First-principles data

HSE06+D3 gives SnNbF6 in Cmce, orthorhombic a net moment of 0.00 μB per atom. r²SCAN gives AuMoN in P-3, trigonal a net moment of 0.00 μB per atom. r²SCAN gives NaNbO3 in P-1, triclinic a net moment of 0.00 μB per atom. r2SCAN+rVV10 gives Ge3Sb4 in P-3m1 a net moment of 0.00 μB per atom. r²SCAN gives ordered Sn0.25Si0.75 in Cm, monoclinic a net moment of 0.00 μB per atom. r2SCAN+rVV10 predicts that ZrOSe in P4/nmm, tetragonal has a net moment of 0.00 μB per atom. r²SCAN predicts that MgFeCo2 in R3m, rhombohedral has a net moment of 1.49 μB per atom. GGA-PBEsol gives VMo2C2 in R-3m, rhombohedral a net moment of 0.00 μB per atom. r²SCAN gives Sr2C3 in Pnnm a net moment of 0.00 μB per atom. r2SCAN+U gives Cu6B12O25 in C2 (remark: the magnetic order is undecided) a net moment of 0.05 μB per atom. r²SCAN gives Sc2Co3Ni5 in R-3m, rhombohedral a net moment of 0.62 μB per atom. Measurements on Fe2CoGe (F-43m) find a saturation moment per atom of 1.25 μB (polycrystal, 5 K, SQUID magnetometry at 5 T). r²SCAN predicts that inverse Heusler Fe2CoGe has a net moment of 1.47 μB per atom. r²SCAN predicts that TiGaSn in P4/nmm, tetragonal (remark: the magnetic order is undecided) has a net moment of 0.11 μB per atom. r²SCAN gives SrGa2GeN4 in Pc, monoclinic a net moment of 0.00 μB per atom. r2SCAN+rVV10 gives AgPtSe2 in P2/m, monoclinic a net moment of 0.00 μB per atom. r2SCAN+U gives SrMn3O4 in P-43m, cubic a net moment of 0.00 μB per atom. r²SCAN gives Cd2BeO3 in P6_3/mcm, hexagonal a net moment of 0.00 μB per atom. r²SCAN gives CoAs2 in Pnnm a net moment of 0.00 μB per atom. r²SCAN predicts that CuWO3 in P-1, triclinic has a net moment of 0.00 μB per atom. r2SCAN0 predicts that LiSrCl3 in Cmcm, orthorhombic has a net moment of 0.00 μB per atom. HSE predicts that BaV3NS4 in Pmmn, orthorhombic has a net moment of 0.00 μB per atom. r2SCAN+rVV10 gives AgSbTe in P2/c, monoclinic a net moment of 0.00 μB per atom. r²SCAN predicts that MnCo3Al2 in P4/mmm, tetragonal has a net moment of 0.00 μB per atom. r²SCAN gives B21C2 in C2/m, monoclinic a net moment of 0.00 μB per atom. r²SCAN predicts that RuO2 in I41/amd has a net moment of 0.00 μB per atom. r2SCAN+U predicts that Li6MnV2O6 in P-3m1, trigonal has a net moment of 0.00 μB per atom. r²SCAN predicts that Ti3MoN5 in I-4 has a net moment of 0.00 μB per atom. r2SCAN+U gives YMnInO5 in Pnma, orthorhombic a net moment of 0.38 μB per atom. r²SCAN gives Zn2N in P-3m1, trigonal a net moment of 0.00 μB per atom. r2SCAN+rVV10 gives LaCu3O2(CO3) in P3m1, trigonal a net moment of 0.00 μB per atom. r2SCAN+rVV10 gives Li2HgSiTe4 in I-42m a net moment of 0.00 μB per atom. r²SCAN predicts that AgCuZr2N2S2 in Pm has a net moment of 0.00 μB per atom.